First-principles data

According to DFT-LDA, B2 CoFe (at 3 GPa) has a volume of 10.4 Å³/atom. In the lab, CoFe (Pm-3m) at ambient pressure shows a volume of 11.66 Å³/atom (diffraction).